DFT results

At the GFN1-xTB (tight binding) level, hcp Ru (-3.6% isotropic strain within the (11$\bar{2}$0) plane) (remark: without LO-TO splitting) shows a highest zone-center phonon frequency of 282 cm⁻¹.

According to PET-OMat-S (machine-learned potential), GaYN2 (space group R3m) has a formation energy of -0.8 eV per atom.

At the PBE+D3(BJ) level, ordered GeS$_{1.5}$Se$_{0.5}$ (space group P3m1) shows a formation energy of -0.3 eV per atom.

According to DFT-PBEsol, Ag$_{2}$In$_{2}$Si (space group Cm) (remark: doubtful: the k-mesh, or the interpolation on it, may be too coarse) has a density of states within about 0.2 eV of the Fermi level of 0.366 states/eV per atom.

According to PET-OMat-S (machine-learned potential), NbWTaSi$_{6}$ (space group I4mm) has a shear modulus (Hill average) of 131.2 GPa, a Young's modulus (Hill average) of 317.8 GPa, an elastic constant C11 of 278.5 GPa, an elastic constant C12 of 158.4 GPa, an elastic constant C13 of 92.79 GPa and an elastic constant C33 of 407.4 GPa.

At the DFT (r2SCAN) level, ScAlSb$_{2}$ (space group P3m1) shows a calculated smallest direct gap of 1.499 eV.

According to DFT-PBEsol, Ti$_{2}$GaSi (space group P6$_{3}$/mmc) (remark: without LO-TO splitting) has a highest zone-center phonon frequency of 434 cm⁻¹.

According to DFT-PBE, PtFeCo (space group I4mm) has a mean Fermi velocity of 3.356 10⁵ m/s, a spin polarisation near the Fermi level of -58.16 %, a largest spin moment on one atom of 2.839 μB, a Drude plasma energy (mean over directions) of 5.776 eV, a Drude plasma energy (in the basal plane) of 6.109 eV and a Drude plasma energy (along c) of 5.043 eV.

At the PBE0 level, ordered Hf$_{0.5}$Zr$_{0.5}$O$_{2}$ (space group P2$_{1}$/m) shows a calculated smallest direct gap of 6.890 eV.

At the DFT-PBEsol level, ordered AlP$_{0.25}$As$_{0.75}$ (space group P$\bar{4}$3m) (remark: without LO-TO splitting) shows a highest zone-center phonon frequency of 395 cm⁻¹.

At the PBE0 level, Sc$_{2}$GeSiO$_{7}$ (space group Cm) (pressure: 12 GPa) shows a calculated smallest direct gap of 7.668 eV.

At the PBEsol0 level, ordered AlSe$_{0.5}$S$_{0.5}$ (space group P$\bar{6}$m2) (+0.8% isotropic strain within the (0001) plane) shows a calculated band gap of 2.6 eV.

According to DFT-PBE, Zn$_{2}$ZrTiO$_{6}$ (space group C2/m) (under biaxial strain of +2% in the (001) plane, other dimensions fixed) has a mean distance to the nearest neighbour of 1.980 Å, a shortest distance from O to its first shell of neighbours of 1.926 Å and a longest distance from O to its first shell of neighbours of 2.205 Å.

At the DFT-PBEsol level, Mn$_{2}$CoNi (space group Pmmm) (under biaxial strain of +2% in the (001) plane, other dimensions fixed) shows a net magnetic moment of 0.0 μB per atom.

According to DFT (r2SCAN), ordered In$_{0.5}$Ga$_{0.5}$P (space group P3m1) (-1.5% isotropic strain within the (0001) plane) (remark: without LO-TO splitting) has a highest zone-center phonon frequency of 378 cm⁻¹. Measurements on unstrained In0.5Ga0.5P (alloy, F-43m) find a highest zone-centre phonon of 372 cm⁻¹ (infrared transmission).

According to MS2, a sheet of FeTe (remark: doubtful) has a density of states within about 0.2 eV of the Fermi level of 0.226 states/eV per atom and a spin polarisation near the Fermi level of -10.16 %.

At the PET-OMat-S+D3(BJ) (machine-learned potential) level, Rb2SBr3I3 (space group R3m) (+3% shear strain between [0001] and [1-100]) shows an energy relative to the unstrained cell of 0.608 meV/atom and a shear stress of 0.190 GPa.

At the DFT-PBE level, LaLuO$_{2}$S (space group P3m1) (under biaxial strain of +1.5% in the (0001) plane, other dimensions fixed) shows a lowest optical phonon at the zone centre (negative if imaginary) of 45.09 cm⁻¹.

At the TPSS level, GaTaO$_{4}$ (space group P1) shows a hole mass (harmonic mean over directions) of 1.870 m_e.

According to vdW-DF-cx, h-BN (space group P63/mmc) (-1% uniaxial strain along [1-100]) (remark: doubtful) has a hole mass (harmonic mean over directions) of 0.919 m_e.

According to PBE+D4, BaMgSe$_{2}$ (space group R$\bar{3}$m) has a hole mass (harmonic mean over directions) of 0.345 m_e.

At the hybrid DFT (HSE06) level, BaCaTi$_{2}$O$_{6}$ (space group P4/mmm) (sheared by +1.8% between the [110] and [001] axes) shows a calculated smallest direct gap of 3.573 eV.

At the DFT-PBE level, La$_{2}$ZnO$_{4}$ (space group Cmce) shows a volume of 14 Å³ per atom.

At the r2SCAN+rVV10 level, NbVO$_{4}$ (space group Pmn2$_{1}$) (uniaxially strained by +1.5% along [010]) shows a density of states within about 0.4 eV of the Fermi level of 0.357 states/eV per atom, a spin polarisation near the Fermi level of 81.64 % and a largest spin moment on one atom of 1.741 μB.

According to DFT-PBE, LiFeC$_{2}$O$_{6}$ (space group R32) (uniaxially strained by +1.5% along [0001]) has a volume of 10 Å³ per atom.

According to rev-vdW-DF2, ordered Ge$_{0.5}$Si$_{2.5}$N$_{4}$ (space group Pm) (-1% isotropic strain within the (010) plane) has a hole mass (harmonic mean over directions) of 1.011 m_e.

At the DFT (LDA) level, MoSeTe (space group R3m) shows a volume of 22 Å³ per atom.

At the DFT-PBEsol level, Pr$_{2}$NiTiO$_{6}$ (space group Fm$\bar{3}$m) (remark: doubtful) shows a net magnetic moment of 0.4 μB per atom.

According to SevenNet-l3i5 (machine-learned potential), ordered PtGe$_{0.25}$Si$_{0.75}$ (space group Pm) (-3.6% isotropic strain within the (100) plane) has a volume of 16 Å³ per atom.

At the PET-OMat-S (machine-learned potential) level, PdPtSi (space group P$\bar{6}$2m) shows a volume of 15 Å³ per atom.

According to DFT (r2SCAN), zinc-blende Sn$_{0.5}$Ge$_{0.5}$ has a volume of 29 Å³ per atom.

At the BLYP level, Zr3Si3N8 (space group P-6) (remark: doubtful: it includes the strain energy of another functional's geometry) shows a formation energy of -1.3 eV per atom.